Task: estimate the DFT-r2SCAN result for LiNd6O4(BO3)3F2 (C2/c).
Answer: Debye mean of the sound speeds 3.58 km/s, highest sound speed in any direction 6.85 km/s, lowest sound speed in any direction 2.87 km/s, acoustic impedance of a polycrystal 34.9 MRayl and least lattice thermal conductivity at 300 K by Cahill's model 1.07 W/(m K)

Q: What does DFT-r2SCAN give for Mn2Pd5Cu (Cmmm)?
A: The bulk modulus is 157 GPa.

Task: estimate the isotropic Eliashberg theory in r2SCAN result for Li2AgGa2 (R-3m).
Answer: superconducting temperature by isotropic Eliashberg theory 0.5 K

Task: estimate the DFT-PBEsol result for Tm2CoIn8 (P4/mmm).
Answer: shear modulus 34 GPa and Young's modulus 89 GPa

Q: What does DFT-r2SCAN give for the (2 1 0) Ag3SbO4 surface (P4122)?
A: The surface energy is 0.78 J/m².

Task: estimate the DFT-r2SCAN result for Co2ZrAl (Fm-3m).
Answer: share of the positive part of the expansion at 300 K that modes with a negative Grüneisen parameter cancel, by r2SCAN 0.00 % and mean linear thermal expansion at 300 K in the full quasi-harmonic approximation by r2SCAN 8.9 10⁻⁶/K

Task: estimate the r2SCAN+rVV10 result for Pr4Cu2O7 (C2/m).
Answer: energy of formation -2.88 eV per atom

Q: What does DFT-r2SCAN give for zinc-blende BeSe (F-43m)?
A: The energy of formation is -0.94 eV per atom.

Task: estimate the r2SCAN+rVV10 result for ZrTe4 (P4/mcc).
Answer: shear modulus 25 GPa and Young's modulus 58 GPa

Task: estimate the DFT-r2SCAN result for the (0001) DyTiSbO6 surface (P312).
Answer: surface energy 1.29 J/m²

Q: What does DFT-r2SCAN give for the (301) surface of NdCd6 (I4/mmm)?
A: The work function is 3.97 eV.

Task: estimate the r2SCAN+rVV10 result for the (1 0 1) AgInGeS4 surface (I-4) (remark: may be polar).
Answer: surface energy 0.64 J/m²

Task: estimate the Boltzmann equation in the hybrid HSE06 result for Mg2AsN3 (Cmc21) (temperature: 300).
Answer: mean lattice thermal conductivity at 300 K by the Boltzmann equation in HSE06 44.52 W/(m K), lattice thermal conductivity in its worst direction at 300 K by the Boltzmann equation in HSE06 40.43 W/(m K), ratio of the best direction's lattice thermal conductivity to the worst's at 300 K by the Boltzmann equation in HSE06 1.26, mean width of the phonons, as a share of their frequency, at 300 K by the Boltzmann equation in HSE06 0.62 % and share of the lattice thermal conductivity that is tunnelling between modes at 300 K by the Boltzmann equation in HSE06 0.64 %

Task: estimate the Boltzmann equation in r2SCAN result for half-Heusler TiPtSn.
Answer: share of the lattice thermal conductivity that is tunnelling between modes at 300 K by the Boltzmann equation in r2SCAN 0.00 %, ratio of the best direction's lattice thermal conductivity to the worst's at 300 K by the Boltzmann equation in r2SCAN 1.00, lattice thermal conductivity in its worst direction at 300 K by the Boltzmann equation in r2SCAN 18.55 W/(m K), mean width of the phonons, as a share of their frequency, at 300 K by the Boltzmann equation in r2SCAN 0.60 % and mean lattice thermal conductivity in r2SCAN at 300 K 18.55 W/(m K)

Q: What does DFT-HSE06 give for Na2ZnBr4 (Pnma)?
A: The net moment is 0.00 μB per atom.

Task: estimate the r2SCAN+U result for spinel MgFe2O4.
Answer: shear modulus 74 GPa and Young's modulus 194 GPa
Measurements on MgFe2O4 (alloy, Fd-3m) find a shear modulus of 80.1 GPa (ultrasonics at 300 MPa).